First-principles data

Fe6CoNi3 in P4mm was studied in PBEsol, where its V/N equals 11 Å3/atom. Al4Ni2WTi in #25 was studied in r²SCAN, where its V/N equals 14 Å3/atom. Ir2YGeP in #107 was studied in HISS, where its V/N equals 16 Å3/atom. Sb2B2N3P in #160 was studied in r2SCAN+rVV10, where its V/N equals 12 Å3/atom. Within PBEsol, Sn2NbTa3Se12 in #1 is found to have a V/N of 25 Å3/atom. Within HSE06, SrAgSn in P-6m2 is found to have a V/N of 28 Å3/atom. Within MACE-MPA-0 (machine-learned potential), BiPb2NbO6 in Amm2 is found to have a V/N of 18 Å3/atom. Within HSE06, AgGdMg2 in #139 is found to have a V/N of 22 Å3/atom. Within rev-vdW-DF2, 2H-NbS2 in P63/mmc (+1.5% uniaxial strain along [1-100]) is found to have a V/N of 19 Å3/atom. Within PET-OMat-S (machine-learned potential), Co5O8 in #216 is found to have a V/N of 10 Å3/atom. Within PET-OMat-S (machine-learned potential), Nb5Te4 in #87 is found to have a V/N of 23 Å3/atom. Experimentally, it has a volume of 21.63 Å³/atom (diffraction). As2SSe2 in #12 was studied in PET-OMAD-S+D3(BJ) (machine-learned potential), where its V/N equals 21 Å3/atom. CsRb3P2Br10 in Pmm2 (at 0.5 GPa) was studied in PBEsol, where its V/N equals 34 Å3/atom. InTlHf2Sc4 in #123 (under biaxial strain of +1.5% in the (001) plane) was studied in HSE06, where its V/N equals 23 Å3/atom. Within rev-vdW-DF2, B2PN in #6 is found to have a V/N of 12 Å3/atom. Within PBEsol, PbW3 in #223 is found to have a V/N of 17 Å3/atom. Within SevenNet-l3i5 (machine-learned potential), Au2Ag5 in #139 (under biaxial strain of -2% in the (100) plane) is found to have a V/N of 18 Å3/atom. tetragonal strontium tin oxide was studied in PBEsol, where its V/N equals 13 Å3/atom. Experimentally, SrSnO3 (Pnma) has a volume of 13.13 Å³/atom (diffraction). Within PBEsol, antiperovskite InSc3N in #221 (under biaxial strain of +2.4% in the (111) plane) is found to have a V/N of 18 Å3/atom. In the lab, unstrained InSc3N (Pm-3m) shows a volume of 17.60 Å³/atom (diffraction). Within LDA, NaBaVF6 in P312 (-1% biaxial strain in the (0001) plane) is found to have a V/N of 15 Å3/atom. Within r2SCAN+D4, InSeBr in P63mc is found to have a V/N of 29 Å3/atom. Within PBEsol, ordered PtSe0.125S0.875 in #1 (under uniaxial strain of +1.6% in the [010] direction) is found to have a V/N of 17 Å3/atom. Within SevenNet-0 (machine-learned potential), PtNiF6 in #148 is found to have a V/N of 13 Å3/atom. Experiment gives PtNiF6 (R-3) a volume of 12.00 Å³/atom (diffraction). BaCu2TiS4 in I222 (at 3 GPa) was studied in r²SCAN, where its V/N equals 21 Å3/atom.